According to HSE06, Bi$_{Si}$ in AgCdCuSiTe$_4$ [I$\bar{4}$, tetragonal] (1 out of 5) has a calculated widest gap near the Fermi level of 0.661 eV, a calculated gap between filled and empty levels of 0.456 eV, a net spin moment of the cell of 1 μB and a largest spin moment on one atom of 0.100 μB.
According to HSE06+SOC, a neutral Sc-on-Na antisite (site 2 of 2) in Na2LiScCl6 [R3] (40-atom cell) has a calculated widest gap near the Fermi level of 3.714 eV, a calculated gap between filled and empty levels of 0.152 eV, a net spin moment of the cell of 1.999 μB, a largest spin moment on one atom of 0.544 μB and a largest orbital moment on one atom, in size of 0.219 μB.
At the GFN1-xTB (tight binding) level, GeSi$_7$ [P2/c, monoclinic] shows a calculated widest gap near the Fermi level of 0.457 eV and a calculated gap between filled and empty levels of 0.457 eV.
At the HSE06 level, Cl substituting for O (4-fold site) in BaTiAs2O8 [P-3] (1 in 24) shows a calculated widest gap near the Fermi level of 2.130 eV, a calculated gap between filled and empty levels of 1.482 eV, a net spin moment of the cell of 1 μB and a largest spin moment on one atom of 0.251 μB.
According to HSE06, Pt$_{Zn}$ in orthorhombic perovskite GeO$_3$Zn (1 out of 8) has a calculated widest gap near the Fermi level of 1.876 eV and a calculated gap between filled and empty levels of 1.876 eV.
According to HSE06, a neutral Zn vacancy (site 3 of 6) in MgZn6O7 [R3m] (42-atom cell) has a calculated widest gap near the Fermi level of 1.629 eV, a calculated gap between filled and empty levels of 0.017 eV, a net spin moment of the cell of 2 μB and a largest spin moment on one atom of 0.581 μB.
According to revM11, Bi substituting for Si in Ca2GeSiN4 [I-4] (1 in 4) (remark: doubtful) has a calculated widest gap near the Fermi level of 5.702 eV.
At the HSE06 level, As$_{S}$ (5-fold site) in S$_3$SnSr [Cmcm, orthorhombic] (1 out of 18) shows a calculated widest gap near the Fermi level of 1.002 eV, a calculated gap between filled and empty levels of 1.002 eV, a net spin moment of the cell of 1 μB and a largest spin moment on one atom of 0.517 μB.
According to HSE06, KCuC2 [P42/mmc] has a calculated widest gap near the Fermi level of 3.131 eV and a calculated gap between filled and empty levels of 3.131 eV.
At the r2SCAN0 level, a neutral O interstitial in CsAu3S2 [P-3m1] (36-atom cell) shows a calculated widest gap near the Fermi level of 3.493 eV and a calculated gap between filled and empty levels of 3.493 eV.
According to HSE06, V$_{N}^{×}$ (site 1 of 7) in InN$_7$Sc$_4$Y$_2$ [Imm2, orthorhombic] (28-atom supercell) has a calculated widest gap near the Fermi level of 0.653 eV and a calculated gap between filled and empty levels of 0.000 eV.
At the HSE06 level, P$_{Al}^{×}$ in AlCa$_3$Na$_3$P$_4$ [P6$_3$mc, hexagonal] (44-atom supercell) shows a calculated widest gap near the Fermi level of 0.621 eV and a calculated gap between filled and empty levels of 0.435 eV.
According to HSE06, S$_{O}$ (4-fold site) in BaCO$_3$ [Imm2, orthorhombic] (1 out of 18) has a calculated widest gap near the Fermi level of 5.386 eV and a calculated gap between filled and empty levels of 5.386 eV.
According to LDA, a neutral F interstitial in InAlPAs [I212121] (32-atom cell) has a calculated widest gap near the Fermi level of 0.971 eV and a calculated gap between filled and empty levels of 0.000 eV.
At the HSE06 level, Zn$_{Cd}$ in wurtzite CdSe [P6$_3$mc, hexagonal] (12.5% Zn doping) shows a calculated widest gap near the Fermi level of 1.586 eV and a calculated gap between filled and empty levels of 1.586 eV. Measurements on undoped CdSe (P63mc) find a band gap of 1.7 eV (bulk).
According to HSE06, F$_{O}$ in Ba$_2$O$_6$PbTi [Fm$\bar{3}$m, cubic] (1 out of 18) has a calculated widest gap near the Fermi level of 1.786 eV and a calculated gap between filled and empty levels of 0.000 eV.
According to MS0, S$_{O}$ (site 1 of 2) in trirutile O$_6$Ta$_2$Zn (8.33% S doping) has a calculated widest gap near the Fermi level of 2.613 eV and a calculated gap between filled and empty levels of 2.613 eV. Measurements on undoped O6Ta2Zn (Pbcn) find a band gap of 4.36 eV.
According to HSE06, Sr substituting for Ba (8-fold site) in Ba3SiO5 [I4/mcm] (1 in 12) has a calculated widest gap near the Fermi level of 4.979 eV and a calculated gap between filled and empty levels of 4.979 eV.
At the HSE06 level, AlInP$_2$ [Pmm2, orthorhombic] shows a calculated widest gap near the Fermi level of 2.192 eV and a calculated gap between filled and empty levels of 2.192 eV. Experimentally, Al0.5In0.5P (alloy, F-43m) has a smallest direct gap of 2.61 eV (film, 6e+17 carriers per cm³, p-type cladding layer in laser structure, photoreflectance).
According to DD-r2SCANH, InSbO3 [R3m] has a calculated widest gap near the Fermi level of 5.267 eV and a calculated gap between filled and empty levels of 5.267 eV.
At the HSEsol level, a neutral Sn vacancy (next to 2 Se and 1 Te) in Sn3Ge5Se5Te3 [Pm] (32-atom cell) shows a calculated widest gap near the Fermi level of 0.484 eV and a calculated gap between filled and empty levels of 0.000 eV.
At the DD-r2SCANH level, H$_{i}^{×}$ in Cd$_2$Mg$_3$S$_6$Zn [P3m1, trigonal] (48-atom supercell) shows a calculated widest gap near the Fermi level of 1.946 eV and a calculated gap between filled and empty levels of 0.000 eV.
At the DSH level, a neutral Sn-on-Ge antisite in SnGeSe4 [P-42c] (24-atom cell) shows a calculated widest gap near the Fermi level of 1.914 eV and a calculated gap between filled and empty levels of 1.914 eV.
According to WC, C$_2$Mg [P4$_2$/mnm, tetragonal] has a calculated widest gap near the Fermi level of 2.338 eV and a calculated gap between filled and empty levels of 2.338 eV.
At the DD-PBE0 level, Ag$_3$Se$_4$V [P$\bar{4}$3m, cubic] shows a calculated widest gap near the Fermi level of 1.684 eV and a calculated gap between filled and empty levels of 1.684 eV.
At the PBEsol level, a neutral N vacancy (site 4 of 5) in Sc2GaAl2N5 [R3m] (40-atom cell) shows a calculated widest gap near the Fermi level of 0.632 eV and a calculated gap between filled and empty levels of 0.000 eV.
According to HSE06, cotunnite (Cl$_2$Pb) [Pnma, orthorhombic] has a calculated widest gap near the Fermi level of 4.867 eV and a calculated gap between filled and empty levels of 4.867 eV. Measurements on it find a band gap of 4.88 eV (orthorhombic, 298 K).
According to HSE06, Si$_{Sb}$ (site 3 of 3) in AlAs$_2$Ga$_4$Sb$_3$ [Cm, monoclinic] (1 out of 9) has a calculated widest gap near the Fermi level of 1.013 eV and a calculated gap between filled and empty levels of 0.000 eV.
At the r2SCAN level, H$_{i}^{×}$ in Pb$_3$S$_5$Zn$_2$ [C2/m, monoclinic] (30-atom supercell) shows a calculated widest gap near the Fermi level of 0.872 eV and a calculated gap between filled and empty levels of 0.000 eV.
At the ωB97X level, Te substituting for Se in AgSe2NbO7 [Cmcm] (1 in 8) shows a calculated widest gap near the Fermi level of 7.832 eV and a calculated gap between filled and empty levels of 7.832 eV. In the lab, undoped AgSe2NbO7 (Cmcm) shows a band gap of 3.12 eV (powder, 295 K, diffuse reflectance).
At the DSH level, S$_3$Sc$_2$ [Fddd, orthorhombic] shows a calculated widest gap near the Fermi level of 2.461 eV and a calculated gap between filled and empty levels of 2.461 eV. Experiment gives it an optical gap of 2.53 eV (at an unstated temperature, by diffuse reflectance, on a powder).
At the HSEsol level, Hf$_2$O$_8$TiZr [Pm, monoclinic] shows a calculated widest gap near the Fermi level of 3.802 eV and a calculated gap between filled and empty levels of 3.802 eV.